DFT results

A C-on-B substitution in YRh3B2 (P6/mmm, hexagonal) (substituted fraction x = 1/12) was studied in r2SCAN, where its density of states within about 0.4 eV of the Fermi level equals 0.349 states/eV per atom.

the BaAgSbSe3(110) surface (P21/m, monoclinic) (11.3 Å thick) was studied in PBEsol, where its computed band gap equals 1.17 eV.

Within HSEsol, Heusler Zr2TiAl is found to have a density of states within about 0.2 eV of the Fermi level of 0.565 states/eV per atom, a spin polarisation near the Fermi level of -43.83 % and a largest spin moment on one atom of 1.846 μB.

Within PBEsol, CaAg2Ga (R-3m, rhombohedral) is found to have an energy of formation of -0.27 eV per atom.

A Mo-on-Ti substitution in Ruddlesden–Popper Sr3Ti2O7 (substituted fraction x = 1/4) was studied in HSE06 (remark: doubtful: the moment doesn't fit the electron count, so bands are partly filled on this k-mesh), where its computed widest gap near the Fermi level equals 2.356 eV, its computed gap between filled and empty levels equals 0.000 eV, its net spin moment of the cell equals 1.5 μB and its largest spin moment on one atom equals 1.076 μB. Experiment gives undoped Sr3Ti2O7 (layered perovskite, I4/mmm) a band gap of 3.2 eV.

BaCdTiSe4 (P21/m, monoclinic) was studied in PBEsol, where its volume equals 27.5 Å³ per atom.

A neutral Zn vacancy in MgPd2Zn (I4/mmm) (32-atom cell, from the pure elements) was studied in MS0 (remark: doubtful: it includes the strain energy of another functional's geometry), where its defect formation energy equals 2.13 eV.

A Br-on-S substitution in Cu2HgSnS2Se2 (C2, monoclinic) (substituted fraction x = 1/8) was studied in PBEsol+D3(BJ) (remark: doubtful: it includes the strain energy of another functional's geometry), where its substitution energy equals 0.52 eV.

Within HSE06, the BeZnS2(110) surface (Pmn21, orthorhombic) (9.7 Å thick) is found to have a computed band gap of 3.00 eV.

Within PBEsol, the (11-20) surface of FrLuS2 (P63/mmc) (6.0 Å film) is found to have a computed band gap of 1.75 eV.

Ca3SiO (Pm-3m) was studied in PBEsol, where its volume equals 20.3 Å³ per atom. Measurements on Ca3SiO (Pnma) find a volume of 20.98 Å³/atom (diffraction).

Within PBEsol, neutral P on the Cu site in UCu2P2O10 (C2/m, monoclinic) (30-atom supercell, referenced to the pure elements) is found to have a defect formation energy of -0.52 eV.

A Sb-on-Ge substitution (next to 1 Ge and 3 Si) in Ge3Si7C2 (P3m1, trigonal) (substituted fraction x = 1/12) was studied in GFN1-xTB (tight binding), where its density of states within about 0.4 eV of the Fermi level equals 0.196 states/eV per atom.

A Te-on-I substitution in LaFBrI (R3m, rhombohedral) (substituted fraction x = 1/7) was studied in optB88-vdW, where its net spin moment of the cell equals 1 μB and its largest spin moment on one atom equals 0.675 μB.

Within r²SCAN+D3(BJ), a sheet of TaMo4Se10 (P1) (1 layer) is found to have a work function of 5.60 eV.

V3CoNi2Si3 (P3m1) was studied in HSE06, where its density of states within about 0.2 eV of the Fermi level equals 0.385 states/eV per atom.